First-principles data

compound; space group; case; lab value; theory; remark; result
Be₈CrP₁₆Si₃Sn₄; I-4; -; -; DFT (r2SCAN); -; computed band gap 0.63 eV
Ni3Pt; Pmmm; -; Ni0.75Pt0.25 (alloy): saturation moment per atom = 0.44 μB; DFT (r2SCAN); -; net magnetic moment 0.70 μB/atom
GeNi₂Zn₃; Fd-3m; -; -; revTPSS; -; formation energy -0.26 eV/atom
Cu₂GeS₂Te₂Zn (100); C2; -; -; r2SCAN+rVV10; about 0.5 eV more on a face of like energy; "semilocal electron affinity 4.23 eV; semilocal ionisation energy 4.64 eV"
spinel MgO₄Rh₂; -; -; volume = 11.08 Å³/atom (diffraction); hybrid DFT (HSE06); -; volume 11.0 Å³/atom
Mg₄N₄Ti; P-1; -; -; evGW0; -; computed band gap 3.14 eV
Zr2CuGe4; Cmcm; (061) surface; -; DFT (r2SCAN); -; work function 4.53 eV
In3GaTe4; I-42m; (100) surface; -; RPBE; -; surface energy 0.03 J/m2